First-principles data

Q: What does r²SCAN give for wadsleyite (dimagnesium silicate) [Imma]?
A: The shear modulus is 115 GPa and the elastic modulus is 283 GPa.
Experimentally, it has a shear modulus of 115 GPa (Brillouin scattering). Experimentally, Mg2SiO4 (Pnma) has a Young's modulus of 198 GPa (296 K, from the bulk modulus and Poisson's ratio measured by Chung).

Q: What does r²SCAN give for Mg2Ti3WN6 [R3m]?
A: The shear modulus is 183 GPa and the elastic modulus is 445 GPa.

Q: What does r2SCAN+rVV10 give for Li3Ti4PdPt3In3Sn [Cm]?
A: The shear modulus is 64 GPa and the elastic modulus is 167 GPa.

Q: What does r²SCAN give for cubic perovskite barium ruthenium trioxide?
A: The shear modulus is 100 GPa and the elastic modulus is 252 GPa.

Q: What does r²SCAN give for Na2PdH2 [I4/mmm]?
A: The shear modulus is 20 GPa and the elastic modulus is 49 GPa.

Task: estimate the r2SCAN+rVV10 result for Cs2PtIr2Te6 [P-31m].
Answer: shear modulus 22 GPa and elastic modulus 55 GPa

Q: What does r²SCAN give for alpha-germanium?
A: The shear modulus is 55 GPa and the elastic modulus is 132 GPa.
Experiment gives Ge (Fd-3m) a shear modulus of 55.3 GPa and a Young's modulus of 138 GPa.

Q: What does r²SCAN give for TiV2C3 [Immm]?
A: The shear modulus is 218 GPa and the elastic modulus is 527 GPa.

Task: estimate the r²SCAN result for Sr10(AsO4)6(O2) [P-3].
Answer: shear modulus 35 GPa and elastic modulus 92 GPa

Q: What does PBEsol give for Ti5O9 [C2/m]?
A: The shear modulus is 81 GPa and the elastic modulus is 211 GPa.

Task: estimate the r²SCAN result for Sc3AlB8 [P6/mmm].
Answer: shear modulus 186 GPa and elastic modulus 426 GPa

Q: What does r²SCAN give for AlB2-type vanadium diboride?
A: The shear modulus is 256.3 GPa and the elastic modulus is 597 GPa.
Experiment gives it a Young's modulus of 510 GPa.